Calculated properties

r2SCAN+rVV10 gives strontium peroxide (I4/mmm, tetragonal) a mean atomic volume of 13.7 Å³ per atom. Experimentally, it has a volume of 13.76 Å³/atom (diffraction). r²SCAN gives ZrCrAs2 (P-3m1) a mean atomic volume of 18.8 Å³ per atom.